First-principles data

When InN (F-43m) is measured, the highest zone-centre phonon is 457 cm⁻¹ (film, Raman scattering). Within GGA-PBEsol, wurtzite indium(III) nitride (remark: without LO-TO splitting) is found to have a highest optical phonon frequency at Γ of 560 1/cm.

tetragonal BaPtSi3 (No. 107) was studied in GGA-PBEsol (remark: without LO-TO splitting), where its highest optical phonon frequency at Γ equals 352 1/cm.

tetragonal AsNaZn (No. 129) ((001) in-plane biaxial strain of +2.25%, no out-of-plane cell relaxation) was studied in GGA-PBEsol (remark: without LO-TO splitting), where its highest optical phonon frequency at Γ equals 222 1/cm.

PrNi2Si3 (P6/mmm) was studied in PET-OMat-S (machine-learned potential) (remark: without LO-TO splitting), where its highest optical phonon frequency at Γ equals 390 1/cm.

Within GGA-PBE, trigonal GaHSnSr (No. 156) (remark: without LO-TO splitting) is found to have a highest optical phonon frequency at Γ of 1156 1/cm.

tetragonal Ca6N2PSb (No. 123) was studied in GGA-PBEsol (remark: without LO-TO splitting), where its highest optical phonon frequency at Γ equals 493 1/cm.

Within PET-OMAD-S (machine-learned potential), Ti2WAl5 (Pmm2) (remark: without LO-TO splitting) is found to have a highest optical phonon frequency at Γ of 369 1/cm.

Within PBE+D3(BJ), rhombohedral AsFLiN (No. 160) (remark: without LO-TO splitting) is found to have a highest optical phonon frequency at Γ of 614 1/cm.

Within GGA-PBE, hexagonal CdClHO (No. 186) (remark: without LO-TO splitting) is found to have a highest optical phonon frequency at Γ of 3647 1/cm.

tetragonal F8Mn3Pt (No. 111) was studied in PET-OMat-S (machine-learned potential) (remark: without LO-TO splitting), where its highest optical phonon frequency at Γ equals 402 1/cm.

orthorhombic HfSnTe4 (No. 74) was studied in MACE-MPA-0 (machine-learned potential) (remark: without LO-TO splitting), where its highest optical phonon frequency at Γ equals 144 1/cm.

tetragonal MoO6W (No. 129) (biaxial ε∥ = -0.5%, (110) plane) was studied in PET-MAD-S 1.6 (machine-learned potential) (remark: without LO-TO splitting), where its highest optical phonon frequency at Γ equals 1032 1/cm.